Computed values

crystal & space group & system & functional & remark & result & expt. \\
\hline
Cu2TiO4 & Fd-3m & at 10 GPa & MACE-MPA-0 (machine-learned potential) & - & volume 10.2 Å3/atom & - \\
CdI2-type FeBr$_2$ & - & - & rev-vdW-DF2 & - & volume 24.2 Å3/atom & volume 25.63 Å³/atom (293 K, diffraction) \\
Sn$_2$P & I4$_1$/amd & (001) in-plane biaxial strain of +1.5% & PBE & - & volume 25.1 Å3/atom & - \\
LiCrRhO4 & Imma & - & PBE+U & - & lattice parameter along the a axis 5.952 Å; b lattice parameter 6.107 Å; length of lattice vector c 8.371 Å & - \\
Al3PAs2 & P3m1 & - & revPBE+D3(BJ) & - & elastic modulus C$_{13}$ 41.98 GPa; elastic modulus C$_{33}$ 161.9 GPa; elastic modulus C$_{44}$ 39.54 GPa; ν$_{VRH}$ 0.267; empirically estimated Vickers hardness 6.811 GPa; isotropic aggregate V$_P$ 6.466 km/s & - \\
hcp Al & - & - & EAM (force field) & - & volume 16.8 Å3/atom & Al (Fm-3m): volume 16.60 Å³/atom (diffraction) \\
NbWS$_2$Se$_2$ & - & free-standing 2D crystal, ε$_{biax}$ = -0.75% in plane & LDA & - & work function φ 5.88 eV & - \\
CsRbMnCl4 & I4mm & spins alternating (001) planes & PBE & - & net spin moment 0.00 μ_B/atom & - \\
InGa$_3$Se$_3$S & P3m1 & - & PBE+D3(BJ) & - & m$_h$* (harmonic average over directions) 0.208 m_e & - \\
HfZrSe$_4$ & - & free-standing 2D crystal & LDA & - & lowest Γ-point phonon frequency excluding acoustic modes (imaginary reported as negative) 24.76 cm-1 & - \\
V$_2$TaNbO$_8$ & Immm & AFM, alternating (110) planes & PBE & - & computed band gap E$_g$ 0.00 eV & - \\
Cs$_2$HgSe & Fm$\bar{3}$m & - & r2SCAN & - & volume 40.3 Å3/atom & - \\
BaPbSn2O6 & P4/mmm & -0.8% uniaxial strain along [110] & r²SCAN+rVV10 & - & total energy per atom referenced to zero strain 0.759 meV atom⁻¹; axial stress under uniaxial loading (tensile positive) -2.050 GPa & - \\
In$_3$GaNAs$_3$ & Pm & - & PET-OMAD-S (machine-learned potential) & - & enthalpy of formation -0.10 eV per atom & - \\
WHfS$_4$ & P$\bar{6}$m2 & (0001) in-plane biaxial strain of +0.8% & rev-vdW-DF2 & - & out-of-plane strain ε$_⊥$ for the (0001) orientation -0.306 % & - \\
Hf2VN3 & P2/m & - & MACE-MPA-0 (machine-learned potential) & - & enthalpy of formation -1.54 eV per atom & - \\
La4TiCAs4 & P-6m2 & at 6 GPa & PBEsol & doubtful & density of electronic states g(E) within roughly 0.2 eV on either side of the Fermi level 0.329 states/eV per atom & - \\
WMoMnB$_2$ & Cmmm & (001) in-plane biaxial strain of -1.5% & PBEsol & - & d$_{max}$ from Mo to its first coordination shell 2.324 Å; out-of-plane strain ε$_⊥$ for the (001) orientation 1.330 % & - \\
B2 ZrRu & Pm$\bar{3}$m & (001) in-plane biaxial strain of +1.2% & r2SCAN & - & density of electronic states g(E) within roughly 0.2 eV on either side of the Fermi level 0.266 states/eV per atom; mean Fermi speed 7.135 10⁵ m/s; total energy per atom referenced to zero strain 6.207 meV atom⁻¹; mean in-plane normal stress in the tension-positive convention 4.772 GPa & - \\
Al$_2$PBr & P$\bar{6}$m2 & - & rev-vdW-DF2 & - & lattice parameter along the a axis 3.799 Å; length of lattice vector c 16.34 Å; crystal density 2.681 g/cm3; mean NN distance 2.427 Å & - \\
SnSi4C5 & P3m1 & +1.6% biaxial strain in the (0001) plane, other dimensions held & PBEsol & - & computed minimum direct energy gap 2.172 eV & - \\
ScCu$_2$ & P6/mmm & external pressure of 3 GPa & SevenNet-0 (machine-learned potential) & - & lowest Γ-point phonon frequency excluding acoustic modes (imaginary reported as negative) 72.42 cm-1 & - \\
MnCoSi & P6$_3$/mmc & - & PET-OMat-S (machine-learned potential) & - & enthalpy of formation -0.43 eV per atom & - \\
tetragonal WSi2 & I4/mmm & -2.25% uniaxial strain along [100] & PBE & - & density of electronic states g(E) within roughly 0.2 eV on either side of the Fermi level 0.109 states/eV per atom; total energy per atom referenced to zero strain 8.583 meV atom⁻¹; axial stress under uniaxial loading (tensile positive) -8.994 GPa & - \\